At the DFT (PBEsol) level, delafossite InCuO2 (space group R-3m) shows a lowest optical-branch frequency at the BZ center (negative for an imaginary mode) of 123.5 1/cm, a mean κ_lat (T = 300 K) of 26.91 W m⁻¹ K⁻¹, a phonon thermal conductivity perpendicular to the c-axis at 300 K of 24.17 W m⁻¹ K⁻¹, a lattice thermal conductivity in the c direction at 300 K of 32.38 W m⁻¹ K⁻¹ and an isotopically pure lattice thermal conductivity κ_pure at 300 K, averaged over x, y and z of 27.52 W m⁻¹ K⁻¹.
According to PET-OMAD-S (machine-learned potential), calcium magnesium dioxide (CaMgO2) (space group P4/mmm, #123) has a mean atomic volume of 12 Å³ per atom.
According to DFT (PBEsol), L12 ScGa3 (space group Pm-3m, #221) has a lattice parameter a of 4.054 Å, a theoretical density of 6.334 g/cm³ and an average nearest-neighbor distance of 2.867 Å. Measurements on it find a = 4.095 Å (diffraction).
According to r²SCAN+rVV10, hexagonal dilithium peroxide (external pressure of 4.5 GPa) has a theoretical direct band gap of 2.804 eV. As measured, LiO (P63/mmc) at ambient pressure has an optical gap of 3.0 eV (powder, 295 K, UV/Vis diffuse reflectance).
According to rSCAN, antifluorite dirubidium selenide has a mean atomic volume of 43 Å³ per atom. Experiment gives it a volume of 42.97 Å³/atom (diffraction).
According to DFT (PBEsol), aluminium nitride (AlN) (external pressure of 6 GPa) has a reciprocal of the direction-averaged inverse hole effective mass of 0.666 m₀, a Hill shear modulus of 119.5 GPa, a polycrystalline Young's modulus (Hill) of 304.5 GPa, an elastic stiffness constant C11 of 404.2 GPa and an elastic stiffness constant C12 of 162.1 GPa. Measurements on AlN (P63mc) at ambient pressure find a shear modulus of 131 GPa. Measurements on AlN (hexagonal, P63mc) at ambient pressure find a Young's modulus of 308 GPa (ceramic). Measurements on AlN (wurtzite, P63mc) at ambient pressure find a C11 of 411 GPa (single crystal, Brillouin scattering) and a C12 of 149 GPa (298 K).
At the PBE+D3(BJ) level, LaIn3 (space group Pm-3m) shows a mean atomic volume of 26 Å³ per atom.
At the DFT (PBEsol) level, calcite-type magnesium carbonate shows a mean atomic volume of 9 Å³ per atom. Experiment gives MgCO3 (R-3c) a volume of 9.32 Å³/atom (diffraction).
According to LAK, galena (PbS) (space group Fm-3m) has a mean atomic volume of 28 Å³ per atom. In experiments on it, the volume is 25.91 Å³/atom (150 K, diffraction).
At the r2SCAN meta-GGA level, yttrium hypocarbide (Y2C) (space group R-3m, #166) (-3% [0001] uniaxial strain) shows a mean density of states in a window of roughly ±0.2 eV centred on EF of 0.766 states/eV per atom, an average band velocity magnitude at EF of 2.104 10⁵ m/s, a Drude plasma energy ħω_p averaged over directions of 2.025 eV, a ħω_p,ab of 2.290 eV, an ωp ∥ c of 1.343 eV and an orientationally averaged ρλ figure of merit of 23.92 10⁻¹⁶ Ω m².
According to r²SCAN+D4, fluorite-type silicon(IV) oxide (space group Fm-3m, #225) (remark: doubtful: it includes the strain energy of another functional's geometry) has a formation energy per atom of -1.8 eV atom⁻¹. In the lab, SiO2 (phase not stated) shows a formation enthalpy of -910.7 kJ/mol (298 K).
According to DFT (PBEsol), HfZrTi2N4 (space group P4mm, #99) has a mean atomic volume of 11 Å³ per atom.
At the DFT (PBEsol) level, Zr2As2S (space group P-3m1, #164) shows a formation energy per atom of -0.9 eV atom⁻¹.
At the DFT (PBEsol) level, WMoN2 (space group Pmm2, #25) shows a formation energy per atom of -0.4 eV atom⁻¹.
According to DFT (PBEsol), Ru2Ir (space group P-3m1, #164) has a mean density of states in a window of roughly ±0.2 eV centred on EF of 0.893 states/eV per atom, an average band velocity magnitude at EF of 5.968 10⁵ m/s, a Hill shear modulus of 236.5 GPa, a polycrystalline Young's modulus (Hill) of 582.2 GPa, an elastic stiffness constant C11 of 715.2 GPa and an elastic stiffness constant C12 of 204.8 GPa.
At the DFT-LDA level, NaCl-type barium monosulfide shows a mean atomic volume of 31 Å³ per atom. In the lab, it shows a volume of 32.58 Å³/atom (diffraction).